Simulation summary

We ran optB88-vdW on spinel zinc thiochromite in Fd-3m and found that its elastic tensor component C33 is 132 GPa, its elastic tensor component C44 is 46.2 GPa and its elastic tensor component C66 is 46.2 GPa.
When chalcopyrite cadmium tin arsenide is calculated with revPBE+D3, the elastic tensor component C33 is 70.7 GPa, the elastic tensor component C44 is 31.2 GPa and the elastic tensor component C66 is 30.3 GPa.
When calcite-type iron carbonate is calculated with revTPSS, the elastic tensor component C33 is 136 GPa, the elastic tensor component C44 is 42.1 GPa and the elastic tensor component C66 is 55.2 GPa. Experiment gives it a C33 of 125 GPa (by Brillouin spectroscopy), a C44 of 41 GPa (by Brillouin spectroscopy) and a C66 of 59 GPa (give or take 3, by Brillouin spectroscopy).
When iodargyrite (silver iodide) is calculated with B3LYP, the elastic tensor component C33 is 35.8 GPa, the elastic tensor component C44 is 5.4 GPa and the elastic tensor component C66 is 6.0 GPa. In experiments on it, the C33 is 35.4 GPa (β, single crystal, 298 K, constant electric field), the C44 is 3.73 GPa (β, single crystal, 298 K, constant electric field) and the C66 is 3.99 GPa (wurtzite, 298 K).
When beryllium aluminum silicate in P6/mcc is calculated with BEEF-vdW, the elastic tensor component C33 is 264 GPa, the elastic tensor component C44 is 60.9 GPa and the elastic tensor component C66 is 83.0 GPa. In the lab, Be3Al2Si6O18 (P6/mcc) shows a C33 of 257 GPa (beryl), a C44 of 66.1 GPa (hexagonal, single crystal, 298 K) and a C66 of 97.25 GPa (beryl).
When rock-salt hafnium carbide in Fm-3m is calculated with HSE06+D3, the elastic tensor component C33 is 581 GPa, the elastic tensor component C44 is 200 GPa and the elastic tensor component C66 is 200 GPa. When it is measured, the C44 is 180 GPa (B1 NaCl, 298 K).
When cubic rubidium borohydride in F-43m is calculated with BLYP, the elastic tensor component C33 is 21.9 GPa, the elastic tensor component C44 is 5.1 GPa and the elastic tensor component C66 is 5.1 GPa.
When chalcopyrite copper indium diselenide is calculated with rev-vdW-DF2, the elastic tensor component C33 is 73.3 GPa, the elastic tensor component C44 is 29.2 GPa and the elastic tensor component C66 is 29.3 GPa.
When orthorhombic aluminum tungstate is calculated with RPBE, the elastic tensor component C33 is 135 GPa, the elastic tensor component C44 is 46.7 GPa and the elastic tensor component C66 is 36.8 GPa.
We ran BLYP on tetragonal silver thiogallate and found that its elastic tensor component C33 is 65.2 GPa, its elastic tensor component C44 is 28.4 GPa and its elastic tensor component C66 is 29.9 GPa. Experimentally, it has a C33 of 75.1 GPa (chalcopyrite), a C44 of 24.1 GPa (chalcopyrite, Brillouin scattering) and a C66 of 30.8 GPa (tetragonal, single crystal, 298 K).
We ran revTPSS on CaTiSiO5 in C2/c and found that its elastic tensor component C33 is 236 GPa, its elastic tensor component C44 is 49.8 GPa and its elastic tensor component C66 is 65.6 GPa.
When rock-salt KBr in Fm-3m is calculated with B3LYP, the elastic tensor component C33 is 29.7 GPa, the elastic tensor component C44 is 5.7 GPa and the elastic tensor component C66 is 5.7 GPa. In the lab, it shows a C44 of 5.1 GPa (rock-salt, single crystal, 293 K).